Simulation summary

| Crystal | Symmetry | System | lab value | Functional | Remark | Result |
|---|---|---|---|---|---|---|
| V2Nb4C3 | P31m, trigonal | (10-10)-oriented surface, 13.7 Å film | - | r²SCAN | - | mean density of states in a window of roughly ±0.2 eV centred on EF 0.565 states/eV per atom |
| Mg3S2Se | Immm, orthorhombic | - | - | GW (G0W0@PBEsol) | - | calculated smallest direct gap 3.416 eV |
| SnPt7Sb2 | I4/mmm, tetragonal | - | - | HSEsol | - | mean density of states in a window of roughly ±0.2 eV centred on EF 0.170 states/eV per atom |
| AlPtTa | F-43m, cubic | (110)-oriented surface, 6.4 Å film | - | WC | doubtful: it includes the strain energy of another functional's geometry | specific surface energy 2.7 J/m2 |
| ZnAu4Mg2Ba | R-3m, rhombohedral | - | - | r²SCAN | - | heat of formation -0.6 eV atom⁻¹ |
| rock-salt InN | Fm-3m | Cd substituting for In, 1 in 16 | - | PET-OMat-S (machine-learned potential) | - | substitutional energy 1.1 eV |
| ScSr2O3Cl | P4/nmm, tetragonal | (100)-oriented surface, 8.1 Å film | - | vdW-DF2 | - | IP 4.9 eV |
| KHI2 | I4/mcm, tetragonal | - | - | r²SCAN | - | heat of formation -1.0 eV atom⁻¹ |
| paraguanajuatite (bismuth selenide) | - | - | band gap 0.2 eV (trigonal layered, optical measurement) | HSE06+D3(BJ) | - | calculated largest spacing between adjacent energy levels near the Fermi level 0.867 eV; calculated HOMO-LUMO gap 0.867 eV |
| ordered Hg0.6Zn0.4Te | I-4m2, tetragonal | (100)-oriented surface, 6.7 Å film | - | HSE | - | average nearest-neighbor distance 2.701 Å; film thickness (nucleus to nucleus) 4.997 Å; minimum nearest-neighbour distance 2.616 Å |
| Cu3AsSe4 | I-42m, tetragonal | - | - | BEEF-vdW | - | mean density of states in a window of roughly ±0.4 eV centred on EF 0.388 states/eV per atom |
| Al7P3As4 | R3m, rhombohedral | neutral arsenic-on-aluminum antisite defect (site 1 of 7), 42-atom cell, from the pure elements | - | rMS-RPBEl | doubtful: it includes the strain energy of another functional's geometry | ΔEf 2.7 eV |
| VSe2H | R3m | - | - | r²SCAN+D3(BJ) | - | lattice parameter a 3.239 Å; lattice constant c 19.67 Å; density 5.850 g/cm^3; average nearest-neighbor distance 2.190 Å; mean interatomic distance between selenium and its 6 nearest neighbouring atoms 2.512 Å |
| OsSbTe | P21/c | (010) surface, 9.8 Å film | - | r²SCAN | - | average nearest-neighbor distance 2.582 Å; film thickness (nucleus to nucleus) 8.553 Å; minimum nearest-neighbour distance 2.493 Å |
| Mo2Ti | I4/mmm, tetragonal | (110)-oriented surface, 4.4 Å film | - | r²SCAN+SOC | - | mean density of states in a window of roughly ±0.2 eV centred on EF 1.501 states/eV per atom |
| Al2BiBO6 | C2, monoclinic | - | - | GGA-PBEsol | doubtful: the cell and its end members may not have kept one structure | E_mix (ref. BiB3O6 and BiAl3O6, both C2) 12.55 meV atom⁻¹ |
| InAg2Mg2 | P4/mbm, tetragonal | substitutional tin impurity at the indium site, 1 in 6 | - | MS-B86bl | doubtful | mean density of states in a window of roughly ±0.4 eV centred on EF 0.269 states/eV per atom |
| YBaP2O8 | P-3m1, trigonal | substitutional chlorine impurity at the oxygen site (1-fold site), 1 in 24 | - | GGA-PBEsol | - | substitutional energy -0.6 eV |
| SnRu2Mg2 | - | film with its surfaces parallel to the (100) planes, about 10 Å thick (on the ordered crystal's own axes), with Zn for the outermost Mg | - | GGA-PBEsol | - | mean density of states in a window of roughly ±0.2 eV centred on EF 0.892 states/eV per atom; spin polarization near the Fermi level -8.88 %; maximum atom-resolved spin moment 0.308 μ_B |
| Ni2GeO4 | Fd-3m | Pb substituting for Ge, 1 in 4 | - | HSE | - | substitutional energy 3.5 eV |
| Y5SiSe5 | C2/m, monoclinic | - | - | GGA-PBEsol | - | average volume per atom 25 Å³/atom |
| LiNbO3-type PbZnO3 | - | neutral lead-site vacancy, 40-atom cell | - | optB88-vdW | - | net μ_spin per cell 3.999 μ_B; maximum atom-resolved spin moment 0.504 μ_B |
| Ni2MgSi2 | I4/mmm, tetragonal | substitutional zinc impurity at the silicon site, 1 in 10 | - | HSE | - | mean density of states in a window of roughly ±0.4 eV centred on EF 0.355 states/eV per atom |
| Sn6Rh4La | I-42m, tetragonal | (001)-oriented surface, 14.4 Å film | - | BLYP | doubtful: it includes the strain energy of another functional's geometry | specific surface energy 0.5 J/m2 |
| Au2IrMg3 | P4/mmm, tetragonal | - | - | r²SCAN | - | mean density of states in a window of roughly ±0.2 eV centred on EF 0.256 states/eV per atom |
| IrAg2CuAl4 | P3m1 | neutral Ag-on-Al antisite (next to 3 Ir), 32-atom cell, from the pure elements | - | SevenNet-0 (machine-learned potential) | - | ΔEf 1.6 eV |
| IrPtCo6Ni2 | Pm | - | - | GGA-PBEsol | - | mean density of states in a window of roughly ±0.4 eV centred on EF 1.193 states/eV per atom; spin polarization near the Fermi level -53.43 %; modulus of rigidity (Hill average) 125.0 GPa; VRH-averaged elastic modulus E 321.6 GPa; highest zone-center phonon frequency of the computed cell 281.8 1/cm; maximum atom-resolved spin moment 1.819 μ_B |
| UAu2Sn | R-3m | Cu substituting for Au, 1 in 16 | - | GGA-PBEsol | - | lattice parameter a 4.896 Å; lattice constant c 11.95 Å; mean dopant–neighbour distance over the 8 closest atoms 2.943 Å; volume change per atom -0.831 % |
| Li2FeAlO4 | Pmn21 | neutral Fe-on-Al antisite, 32-atom cell | - | r²SCAN | - | net μ_spin per cell 25 μ_B; maximum atom-resolved spin moment 4.058 μ_B |
| K3Ag3Sb2 | R-3m | neutral K interstitial, 32-atom cell, from the pure elements | - | HSE | doubtful: it includes the strain energy of another functional's geometry | ΔEf 1.4 eV |
| BiTa4S7 | C2/m, monoclinic | close pair | - | r²SCAN+D3(BJ) | - | mean density of states in a window of roughly ±0.4 eV centred on EF 0.476 states/eV per atom |
| Y3Sb2Se | P-3m1 | - | - | GGA-PBEsol | - | mean density of states in a window of roughly ±0.4 eV centred on EF 0.305 states/eV per atom |